tetragonal WMoN₂ in I4mm by PET-OMat-S (machine-learned potential) => elastic constant C44 60.50 GPa, Poisson's ratio (Hill average) 0.290, longitudinal speed of sound in a polycrystal 5.867 km/s, transverse speed of sound in a polycrystal 3.193 km/s, elastic Debye temperature 466.8 K
C15 CaAl₂, neutral interstitial oxygen atom, 24-site supercell by GGA-PBE => density of states within about 0.4 eV of the Fermi level 0.470 states/eV per atom
trigonal CrMoN₂ in P3̄m1 by GGA-PBE (remark: doubtful) => density of states within about 0.4 eV of the Fermi level 0.685 states/eV per atom
GaInN2 in P3m1, neutral N interstitial, 36-atom cell by HSE03 (remark: doubtful: the moment doesn't fit the electron count, so bands are partly filled on this k-mesh) => computed widest gap near the Fermi level 0.282 eV, computed gap between filled and empty levels 0.000 eV, net spin moment of the cell 1.214 μB, largest spin moment on one atom 0.299 μB; vs measured: In0.5Ga0.5N (alloy, wurtzite, P63mc): band gap 1.75 eV (film, 295 K, optical absorption)
tetragonal PbCaTi₂O₆ in I4̄2m by mBJ => computed band gap 2.31 eV
hexagonal In₂SeS in P6₃mc by HSE06@PBE => computed smallest direct gap 1.250 eV
rhombohedral CsKGe₂I₆ in R3m by PET-OMAD-S (machine-learned potential) => formation energy -0.94 eV/atom
tetragonal lanthanum oxyiodide in P4/nmm, two-dimensional structure, 1-layer slab by optB86b-vdW => computed smallest direct gap 3.399 eV; vs measured: bulk LaOI (P4/nmm): band gap 4.82 eV (powder, diffuse reflectance)
orthorhombic GeSiO₄ in C222₁, neutral oxygen-site vacancy (site 2 of 2), 24-site supercell, all Δμ = 0 relative to the elemental phases by GGA-PBEsol (remark: doubtful: it includes the strain energy of another functional's geometry) => formation energy 3.92 eV
trigonal lanthanum yttrium oxide in P3̄m1 by HSE06@PBE => computed smallest direct gap 5.718 eV
CuPt-ordered InGaSb₂ (112̄0) surface, 11.4 Å thick layer by PBE+D3 => ionization energy 4.54 eV
orthorhombic Si₃C in Pmn2₁ by PET-OMat-S (machine-learned potential) => formation energy 0.14 eV/atom
monoclinic ZrTiSeS₅ in Pm, two-dimensional structure, N = 2 layers by HSE (remark: doubtful: the run may have ended in a false, metastable or unconverged electronic or spin state) => ionization energy 6.42 eV
Pb3S2Se in P-3m1, (11-20) surface, 8.4 Å film by GGA-PBEsol => mean distance to the nearest neighbour 2.742 Å, distance between the film's outermost nuclei 6.356 Å, shortest distance between two atoms 2.714 Å
monoclinic Sn₅S₇Se₃ in Cm by PBE+D3(BJ) => mean spacing of the layers 5.886 Å
titanium dioxide, film, in (001) orientation,, ~9 Å thick by GGA-PBE => ionization energy 6.39 eV
GeSi3C3Sn in R3m by SevenNet-0 (machine-learned potential) => shear modulus (Hill average) 57.13 GPa, Young's modulus (Hill average) 149.6 GPa, elastic constant C11 216.5 GPa, elastic constant C12 88.26 GPa, elastic constant C13 82.68 GPa, elastic constant C33 236.7 GPa
rutile VO2 in P42/mnm by LDA => net magnetic moment 0.33 μB/atom
orthorhombic NbMoGe₄ in Pmc2₁, neutral niobium self-interstitial, 24-site supercell by GGA-PBEsol => density of states within about 0.4 eV of the Fermi level 0.282 states/eV per atom
cuprite-type silver oxide by GGA-PBE => lattice constant a 4.822 Å, density 6.865 g/cm³, mean distance to the nearest neighbour 2.088 Å, shortest distance between two atoms 2.088 Å; vs measured: a = 4.73 Å (cuprite type), density 7.14 g/cm³ (cubic, 289.65 K)
monoclinic In₄GaP₄As (010) surface in Cm, 8.2 Å thick layer by SCAN => electron affinity 3.93 eV
tetragonal MnFeCoNi₅ in P4/mmm, zinc-for-manganese substitution, 1/4 substitution by GGA-PBEsol => density of states within about 0.4 eV of the Fermi level 0.923 states/eV per atom, spin polarisation near the Fermi level -20.51 %, net spin moment of the cell 37.27 μB, largest spin moment on one atom 3.015 μB
tetragonal NiAl₄ (110) surface in I4/m, 8.6 Å thick layer by GGA-PBE => surface energy 0.69 J/m2
Pt3NiS4 in Pmmm by GGA-PBE => bulk modulus 121 GPa
ZrSn2S4Se2 in P3m1, neutral Sn interstitial, 36-atom cell, from the pure elements by PET-OMat-S+D3(BJ) (machine-learned potential) => formation energy 0.38 eV
monoclinic hafnium oxide in P2₁/c, neutral oxygen-site vacancy (4-fold site), supercell size: 24 atoms, chemical potential limit: Hf-rich by PET-MAD-S 1.6 (machine-learned potential) => formation energy 1.58 eV
tetragonal TiMoN (110) surface in I4₁md, 7.4 Å thick layer by GGA-PBEsol => density of states within about 0.2 eV of the Fermi level 0.826 states/eV per atom
FeCoB2 in P21/m, Mn substituting for Fe, 25% Mn by GGA-PBEsol => density of states within about 0.4 eV of the Fermi level 0.686 states/eV per atom, spin polarisation near the Fermi level -47.00 %, net spin moment of the cell 4.929 μB, largest spin moment on one atom 1.500 μB
orthorhombic PdNi₃ (110) surface in Pmmm, 4.1 Å thick layer by GGA-PBEsol => mean distance to the nearest neighbour 2.430 Å, distance between the film's outermost nuclei 2.255 Å, shortest distance between two atoms 2.392 Å
orthorhombic AlIn₃PAs₂Sb in Amm2 by GGA-PBEsol => computed band gap 0.00 eV
orthorhombic perovskite SRO (001) surface, 8.3 Å thick layer by PBE+rVV10L => work function 4.52 eV; vs measured: SrRuO3 (Pnma): work function 5.3 eV
orthorhombic NbW₂ReS₈ in Pmm2 by GFN1-xTB (tight binding) (remark: doubtful: it relaxed to a cell whose proportions differ from the given one's by over 8%) => density of states within about 0.4 eV of the Fermi level 0.476 states/eV per atom